Within r²SCAN+rVV10, PbSn5O8 [P-1, triclinic] is found to have a V/N of 17 Å3/atom.
In4ZrY [F-43m, cubic] was studied in AM05, where its V/N equals 23 Å3/atom.
CsAg2RhF6 [R-3] (+1.6% uniaxial strain along [11-20]) was studied in DFT-PBEsol, where its V/N equals 17 Å3/atom.
Within MACE-MPA-0 (machine-learned potential), antiperovskite La3AlN [Pm-3m] is found to have a V/N of 26 Å3/atom.
Within PET-MAD-S 1.6 (machine-learned potential), PdMoNb2 [P4/mmm, tetragonal] is found to have a V/N of 17 Å3/atom.
ordered In0.5Al0.5P0.25As0.75 [P3m1, trigonal] (-1.2% biaxial strain in the (10-10) plane) was studied in DFT-PBEsol, where its V/N equals 24 Å3/atom.
InB3P2As2 [Amm2, orthorhombic] was studied in DFT-HSE06, where its V/N equals 16 Å3/atom.
As measured, RhNaO2 (R-3m) has a volume of 10.75 Å³/atom (diffraction). Within PET-MAD-S 1.6 (machine-learned potential), RhNaO2 [Fd-3m, cubic] is found to have a V/N of 11 Å3/atom.
Within DFT-r2SCAN, Al4GaN2As3 [R3m, rhombohedral] (-0.75% biaxial strain in the (0001) plane) is found to have a V/N of 17 Å3/atom.
Within DFT-HSE06, AlCoIrTi [F-43m, cubic] (at 4 GPa) is found to have a V/N of 13 Å3/atom.
In experiments on ScVO4 (I41/amd), the volume is 11.79 Å³/atom (296 K, diffraction). Within SCAN+rVV10, zircon-type scandium vanadate [I41/amd, tetragonal] is found to have a V/N of 12 Å3/atom.
Mg6Ca2SrSb6 [P-31m, trigonal] was studied in DFT-PBEsol, where its V/N equals 28 Å3/atom.
Within MS-B86bl, HfSnO4 [Cmmm] is found to have a V/N of 13 Å3/atom.
In the lab, CoSi2 (Fm-3m) at ambient pressure shows a volume of 12.87 Å³/atom (diffraction). CoSi2 [I4/mcm] (at 4.5 GPa) was studied in optB88-vdW, where its V/N equals 12 Å3/atom.
SnAlY [P-6m2, hexagonal] was studied in DFT (LDA), where its V/N equals 23 Å3/atom.
CdZnAlIn3O8 [R3m] was studied in DFT-r2SCAN, where its V/N equals 12 Å3/atom.